Calculations on tetragonal Al2GeTe (space group I-42d) with r2SCAN+rVV10 yield a volume of 26 Å³/atom. Calculations on orthorhombic Mg4Mo6O15 (space group Fmm2) with r²SCAN yield a volume of 11 Å³/atom. With HSE, we obtain for hexagonal indium borate (space group P6_322) a volume of 11 Å³/atom. When InBO3 (R-3c) is measured, the volume is 10.36 Å³/atom (296 K, diffraction). With r²SCAN, we obtain for hexagonal ScCo2 (space group P6_3/mmc) (spin polarisation off) a volume of 13 Å³/atom. In experiments on ScCo2 (Fd-3m), the volume is 13.63 Å³/atom (diffraction). With r²SCAN, we obtain for tetragonal Sr2Ce4HfN8 (space group I4/mmm) a volume of 17 Å³/atom. Calculations on rhombohedral Ti3Os5Ge2 (space group R-3m) with r²SCAN yield a volume of 14 Å³/atom. Calculations on tetragonal Ca2NdCd2 (space group P4/mbm) with r²SCAN yield a volume of 31 Å³/atom. With r2SCAN+rVV10, we obtain for tetragonal RbGaTe2 (space group I4/mcm) a volume of 34 Å³/atom. With r2SCAN+rVV10, we obtain for trigonal Mg3ZnTe4 (space group P3m1) a volume of 27 Å³/atom. With r²SCAN, we obtain for Sc3Ti2Pt3 (space group P63/mcm) a volume of 18 Å³/atom. Calculations on Mg3Ga3N5 (space group P2/m) with HSE yield a volume of 12 Å³/atom. Calculations on trigonal CsAl2Hf4N3 (space group P-3) with r2SCAN+rVV10 yield a volume of 24 Å³/atom. Calculations on tetragonal LiSn3 (space group I-42d) with HSE06+D3 yield a volume of 25 Å³/atom. With r²SCAN, we obtain for trigonal Rh3CuGa2 (space group P-3m1) a volume of 13 Å³/atom. Calculations on trigonal TlTi2TaS6 (space group P-31m) with r²SCAN yield a volume of 24 Å³/atom. With r²SCAN, we obtain for tetragonal AcRu2Ge2 (space group P4/nmm) a volume of 19 Å³/atom. With HSE, we obtain for trigonal Ca5Sb4O15 (space group P-3c1) a volume of 12 Å³/atom. Calculations on monoclinic NaLaMgTeO6 (space group Pc) with r²SCAN yield a volume of 12 Å³/atom. Calculations on Mn2FeOs5 (space group Amm2) with r²SCAN yield a volume of 13 Å³/atom. Calculations on trigonal NaCa4Hg2TlC16 (space group P-3m1) with r2SCAN+rVV10 yield a volume of 15 Å³/atom. With r2SCAN+rVV10, we obtain for orthorhombic Y3Si4 (space group Cmcm) a volume of 20 Å³/atom. Calculations on tetragonal CoPt4 (space group I4/mmm) with GGA-PBEsol yield a volume of 14 Å³/atom. With r2SCANh, we obtain for triclinic TlCu12In6Al5S24 (space group P1) a volume of 20 Å³/atom. With r²SCAN, we obtain for AlO(OH) (space group Pnma) a volume of 8 Å³/atom. When AlO(OH) (Pmn21) is measured, the volume is 7.05 Å³/atom (diffraction). Calculations on orthorhombic RhPdAuIn2 (space group Pmc2_1) with r2SCAN+rVV10 yield a volume of 17 Å³/atom. With r2SCAN+U, we obtain for trigonal Cs3HfMo2(SO4)6 (space group P3) a volume of 16 Å³/atom. With r2SCAN+rVV10, we obtain for Cu2HgSnS4 (space group I-42m) a volume of 21 Å³/atom. With r²SCAN, we obtain for orthorhombic potassium trithiostannate (space group Pnma) a volume of 29 Å³/atom. With HSE, we obtain for rhombohedral sodium lanthanum titanate (space group R32) a volume of 11 Å³/atom. Calculations on gamma-Bi2MoO6 with r²SCAN yield a volume of 14 Å³/atom. In the lab, it shows a volume of 13.59 Å³/atom (diffraction). Calculations on hexagonal HfPtGe (space group P6_3mc) with r²SCAN yield a volume of 19 Å³/atom. Calculations on Ruddlesden–Popper NaLaTiO4 with r²SCAN yield a volume of 13 Å³/atom.